First-principles data

As measured, Si0.5Ge0.5 (diamond-type random alloy, Fd-3m) has a highest zone-centre phonon of 490 cm⁻¹ (film, 300 K, Raman scattering). With DFT-LDA, we obtain for SiGe [P6$_{3}$mc, no. 186] ((10$\bar{1}$0) in-plane biaxial strain of +1%) (remark: without LO-TO splitting) a highest Γ-point phonon frequency of 406 1/cm.

With DFT-LDA, we obtain for TiCu2 [P6/mmm] (remark: without LO-TO splitting) a highest Γ-point phonon frequency of 256 1/cm.

Calculations on VSeBr [P2$_{1}$/m, no. 11] with rVV10 (remark: without LO-TO splitting) yield a highest Γ-point phonon frequency of 313 1/cm.

With DFT (PBEsol), we obtain for Al$_{2}$Ni$_{4}$TiSc [P4/mmm, no. 123] (remark: without LO-TO splitting) a highest Γ-point phonon frequency of 355 1/cm.

With SevenNet-0 (machine-learned potential), we obtain for ZrYB$_{4}$ [Immm, no. 71] (remark: without LO-TO splitting) a highest Γ-point phonon frequency of 675 1/cm.

Calculations on Zn$_{3}$AuPd$_{2}$ [P4/mmm, no. 123] ((001) plane strained biaxially by +1.5%, remaining dimensions unchanged) with PET-OMAD-S (machine-learned potential) (remark: without LO-TO splitting) yield a highest Γ-point phonon frequency of 189 1/cm.

With rVV10, we obtain for TaPt2SSe5 [P3m1] (remark: without LO-TO splitting) a highest Γ-point phonon frequency of 301 1/cm.

With DFT (PBEsol), we obtain for Os$_{2}$Ca$_{2}$Ge$_{2}$C [C2/m, no. 12] (shear strain of +2.4% between the [010] and [001] directions) (remark: without LO-TO splitting) a highest Γ-point phonon frequency of 946 1/cm.

Calculations on ZnHgMg$_{2}$S$_{4}$ [P3m1, no. 156] (under 1 GPa pressure) with DFT (PBEsol) (remark: without LO-TO splitting) yield a highest Γ-point phonon frequency of 385 1/cm.

Calculations on Hg$_{2}$Te$_{2}$Se$_{3}$S [Cm, no. 8] ((001) plane strained biaxially by +1.5%, remaining dimensions unchanged) with HSE06+D3(BJ) (remark: without LO-TO splitting) yield a highest Γ-point phonon frequency of 317 1/cm.

Calculations on cubic Laves phase Co$_{2}$Nb (ε_[111] = +3%, uniaxial) with HSE06 hybrid DFT (remark: without LO-TO splitting) yield a highest Γ-point phonon frequency of 383 1/cm.

With PET-OMat-S (machine-learned potential), we obtain for ZnBeSeTe [R3m, no. 160] (remark: without LO-TO splitting) a highest Γ-point phonon frequency of 505 1/cm.

With r2SCAN meta-GGA, we obtain for Cu$_{3}$KSe$_{2}$ [P$\bar{3}$m1, no. 164] (remark: without LO-TO splitting) a highest Γ-point phonon frequency of 338 1/cm.

When unstrained HfO2 (P21/c) is measured, the highest zone-centre phonon is 773 cm⁻¹ (Raman scattering). Calculations on tetragonal HfO$_{2}$ ((110) in-plane biaxial strain of +1.5%) with DFT (PBEsol) (remark: without LO-TO splitting) yield a highest Γ-point phonon frequency of 657 1/cm.

Calculations on TaAlO$_{4}$ [I4$_{1}$/a, no. 88] with r2SCAN meta-GGA (remark: without LO-TO splitting) yield a highest Γ-point phonon frequency of 835 1/cm.

Experimentally, TaS2 (2H, P63/mmc) has a highest zone-centre phonon of 400 cm⁻¹ (Raman spectroscopy). Calculations on TaS$_{2}$ [R$\bar{3}$m, no. 166] with vdW-DF2 (remark: without LO-TO splitting) yield a highest Γ-point phonon frequency of 344 1/cm.

With r2SCAN meta-GGA, we obtain for MgCd2S3 [I-4m2] (+1% uniaxial strain along [001]) (remark: without LO-TO splitting) a highest Γ-point phonon frequency of 354 1/cm.

Calculations on ZnBeS$_{2}$ [Pmc2$_{1}$, no. 26] with PET-OMAD-S+D3(BJ) (machine-learned potential) (remark: without LO-TO splitting) yield a highest Γ-point phonon frequency of 600 1/cm.

Calculations on AlInCl$_{6}$ [C2, no. 5] ((001) plane strained biaxially by +1%, remaining dimensions unchanged) with PET-MAD-S 1.6+D3(BJ) (machine-learned potential) (remark: without LO-TO splitting) yield a highest Γ-point phonon frequency of 369 1/cm.

With DFT (PBEsol), we obtain for IrMoGe [Imma, no. 74] (remark: without LO-TO splitting) a highest Γ-point phonon frequency of 260 1/cm.

With PET-OMAD-S (machine-learned potential), we obtain for ScW5 [Cmmm] (remark: without LO-TO splitting) a highest Γ-point phonon frequency of 280 1/cm.

With r2SCAN meta-GGA, we obtain for SnCoLa$_{3}$ [Pm$\bar{3}$m, no. 221] (remark: without LO-TO splitting) a highest Γ-point phonon frequency of 122 1/cm.

Calculations on GeNb$_{2}$GaSb$_{2}$ [P$\bar{4}$m2, no. 115] with PET-OMat-S (machine-learned potential) (remark: without LO-TO splitting) yield a highest Γ-point phonon frequency of 221 1/cm.

Calculations on AgCuSi$_{2}$N$_{2}$O$_{2}$ [Pm, no. 6] with MACE-MPA-0 (machine-learned potential) (remark: without LO-TO splitting) yield a highest Γ-point phonon frequency of 1039 1/cm.

With r2SCAN meta-GGA, we obtain for Ga3SbS3 [Cm] (remark: without LO-TO splitting) a highest Γ-point phonon frequency of 388 1/cm.

With r2SCAN meta-GGA, we obtain for Ga$_{2}$HgSe$_{2}$ [R$\bar{3}$m, no. 166] (remark: without LO-TO splitting) a highest Γ-point phonon frequency of 308 1/cm.

With CHGNet 0.3.0 (machine-learned potential), we obtain for RbNaCdF6 [P312] (+4.5% shear strain between [11-20] and [0001]) (remark: without LO-TO splitting) a highest Γ-point phonon frequency of 322 1/cm.

With HSEsol, we obtain for AuLi$_{2}$As [P6$_{3}$/mmc, no. 194] (remark: without LO-TO splitting) a highest Γ-point phonon frequency of 427 1/cm.

With PET-MAD-S 1.6 (machine-learned potential), we obtain for InAl$_{2}$AsBi$_{2}$ [P3m1, no. 156] (in the InAl$_{2}$AsSb$_{2}$ lattice) (remark: without LO-TO splitting) a highest Γ-point phonon frequency of 330 1/cm.

With MACE-MPA-0+D3(BJ) (machine-learned potential), we obtain for Cu$_{2}$Sc$_{2}$Sr$_{3}$O$_{5}$Te$_{2}$ [I4/mmm, no. 139] (remark: without LO-TO splitting) a highest Γ-point phonon frequency of 711 1/cm.

Calculations on CoMg$_{4}$ [I4/m, no. 87] with SevenNet-l3i5 (machine-learned potential) (remark: without LO-TO splitting) yield a highest Γ-point phonon frequency of 254 1/cm.

With PET-OMAD-S (machine-learned potential), we obtain for Ag$_{2}$CaSr [P4/mmm, no. 123] (remark: without LO-TO splitting) a highest Γ-point phonon frequency of 174 1/cm.